We ran optB88-vdW on a (001) film of BaIr4In6 (about 10 Å thick (on the ordered crystal's own axes), with Ga for the outermost In) and found that its mean density of states in a window of roughly ±0.2 eV centred on E_F is 0.660 states/eV per atom.
We ran SCAN+rVV10 on ErOs₂Si₂ (I4/mmm, tetragonal) and found that its V/N is 16.1 Å3/atom. As measured, ErOs2Si2 (I4/mmm) has a volume of 16.31 Å³/atom (diffraction).
We ran rVV10 on a (100)-oriented ordered Mg₀.₇₅Zn₀.₂₅O surface (P4/nmm, tetragonal) (t_film = 7.5 Å) and found that its conduction band minimum below the vacuum level is 3.65 eV.
When La₄PdPt₃Ge₄N₄ (I4̄2m, tetragonal) is calculated with PET-OMat-S (machine-learned potential), the Voigt–Reuss–Hill shear modulus is 42.73 GPa, the Hill-averaged Young's modulus is 114.9 GPa, the largest normal-mode wavenumber at the simulation cell's Brillouin-zone center is 607.8 cm⁻¹, the enthalpy of mixing ΔH_mix from the P4/nmm end members LaPdGeN and LaPtGeN is -3.354 meV per atom, the Hill-averaged Poisson ratio is 0.345 and the isotropic aggregate V_P is 4.408 km/s.
When a (001)-oriented rock salt InAs surface (t_film = 11.3 Å) is calculated with DFT (r2SCAN), the mean nearest-neighbour (NN) spacing is 2.784 angstrom, the distance between the top and bottom atomic planes of the slab is 8.628 angstrom and the minimum nearest-neighbour distance is 2.783 angstrom.
We ran N12 on a neutral Au vacancy defect (site 3 of 3) in NiAu₅Cu₆ (Cmmm, orthorhombic) (pure-element reservoirs, 36-atom supercell) (remark: doubtful: it includes the strain energy of another functional's geometry) and found that its formation enthalpy is 1.27 eV.
When Ba₂CaAlGaP₄ (Cm, monoclinic) is calculated with PET-OMat-S+D3(BJ) (machine-learned potential), the formation enthalpy is -0.95 eV atom⁻¹.
When BaPd2GaSb (P4/nmm) is calculated with PET-OMAD-S (machine-learned potential), the V/N is 22.2 Å3/atom.
When a neutral Ta vacancy defect (site 2 of 3) in Hf₂Ta₃VC₆ (P3m1, trigonal) (48-atom supercell) is calculated with TM, the mean density of states in a window of roughly ±0.4 eV centred on E_F is 0.280 states/eV per atom.
When Pb substituting for Al in Ta6AlGe (Pm-3) (1 in 4) is calculated with DFT (r2SCAN), the mean density of states in a window of roughly ±0.4 eV centred on E_F is 0.946 states/eV per atom.
We ran DFT (r2SCAN) on Sr₃Al₃Ge₂NbO₁₄ (P321, trigonal) and found that its median optical transition energy is 10.40 eV.
We ran PET-OMat-S (machine-learned potential) on SrB2C2 (I4/mcm) and found that its Voigt–Reuss–Hill shear modulus is 86.74 GPa, its Hill-averaged Young's modulus is 210.7 GPa, its elastic stiffness c11 is 351.6 GPa, its elastic stiffness c12 is 171.7 GPa, its elastic stiffness c13 is 19.01 GPa and its elastic stiffness c33 is 151.5 GPa.
When Ti₂RhS₄ (C2/m, monoclinic) is calculated with PET-MAD-S 1.6 (machine-learned potential), the softest optical mode frequency at q = 0 (negative if unstable) is 132.8 cm⁻¹.
We ran hybrid DFT (HSE06) on RuSeTe (P2₁3, cubic) and found that its computed smallest direct gap is 1.498 eV.
When the (110) surface of BaI2O6 (C2/c) (12.3 Å film) is calculated with sX-LDA, the computed smallest direct gap is 4.957 eV.
We ran r²SCAN+rVV10 on LaInO (P4/nmm, tetragonal) and found that its mean density of states in a window of roughly ±0.4 eV centred on E_F is 0.418 states/eV per atom.
When a neutral Si vacancy defect (site 2 of 3) in V₃CoNi₂Si₃ (P3m1, trigonal) (pure-element reservoirs, 36-atom supercell) is calculated with DFT (r2SCAN) (remark: doubtful), the formation enthalpy is 2.08 eV.
When a (101̄0)-oriented Y₃RuIn₃Ge₂ surface (P6̄2m, hexagonal) (t_film = 6.3 Å) is calculated with DFT (r2SCAN), the mean density of states in a window of roughly ±0.2 eV centred on E_F is 0.548 states/eV per atom.
When substitutional Bi on the S site (next to 1 Co and 3 Cr) in Cr₄CoGaS₈ (F4̄3m, cubic) (1 of 32 replaced) is calculated with MS0, the total magnetic moment per cell is 57 μ_B and the highest spin moment of any atom is 3.071 μ_B.
We ran DFT-PBEsol on the (001) surface of Rh2In9 (P21/c) (14.5 Å film) and found that its computed E_g is 0.00 eV.
We ran hybrid DFT (HSE06) on substitutional Al on the Ge site (site 5 of 8) in Sn₃Ge₈Si₃ (Cm, monoclinic) (1 of 16 replaced) and found that its mean density of states in a window of roughly ±0.4 eV centred on E_F is 0.111 states/eV per atom.
When Al₈AsP₃Sb₄ (R3̄m, rhombohedral) is calculated with DFT (r2SCAN), the V/N is 19.8 Å3/atom.
When neutral Sb on the In site (next to 3 As and 1 Sb) in In₂Al₆AsSb₇ (P3m1, trigonal) (pure-element reservoirs, 48-atom supercell) is calculated with MACE-MPA-0 (machine-learned potential), the formation enthalpy is 1.13 eV.
When Te substituting for Se (next to 4 Sr and 2 Y) in Sr4YSe5 (I4/m) (1 in 15) is calculated with DFT (LDA), the mean density of states in a window of roughly ±0.4 eV centred on E_F is 0.276 states/eV per atom.
When substitutional S on the N site (next to 4 Hf, 1 Mo and 1 Ti) in Hf₂TiMoN₂ (Amm2, orthorhombic) (1 of 8 replaced) is calculated with DFT (r2SCAN), the a is 3.191 angstrom, the cell length b is 7.650 angstrom, the lattice constant c is 7.023 angstrom, the avg. dopant–NN distance (6 neighbors) is 2.354 angstrom and the change in cell volume per atom is 4.152 %.
When substitutional Ti on the Ta site in HfTa₂Nb₂C₅ (R3̄m, rhombohedral) (1 of 8 replaced) is calculated with hybrid DFT (HSE06), the substitution energy is -0.79 eV.
We ran DFT-PBEsol on a neutral W vacancy (4-fold site) in KNdW2O8 (C2/m) (24-atom cell) and found that its total magnetic moment per cell is 6 μ_B and its highest spin moment of any atom is 2.908 μ_B.
We ran DFT-PBEsol on substitutional Br on the S site in a sheet of YSI (1 of 12 replaced) and found that its substitution energy is 1.26 eV.
We ran DFT-PBEsol on a (112̄0)-oriented RbNiInCl₆ surface (P312, trigonal) (t_film = 6.3 Å) and found that its conduction band minimum below the vacuum level is 5.56 eV.
When a (001)-oriented Zr₂RhAu₆ surface (C2/m, monoclinic) (t_film = 6.2 Å) is calculated with DFT (r2SCAN), the specific surface energy is 1.57 J m⁻².
When a (101)-oriented IrRh₄Al₅ surface (P4/mmm, tetragonal) (t_film = 11.7 Å) is calculated with hybrid DFT (HSE06), the mean density of states in a window of roughly ±0.2 eV centred on E_F is 0.304 states/eV per atom.
When IrRh₄ (R3̄m, rhombohedral) is calculated with N12 (remark: doubtful: it includes the strain energy of another functional's geometry), the formation enthalpy is -0.01 eV atom⁻¹.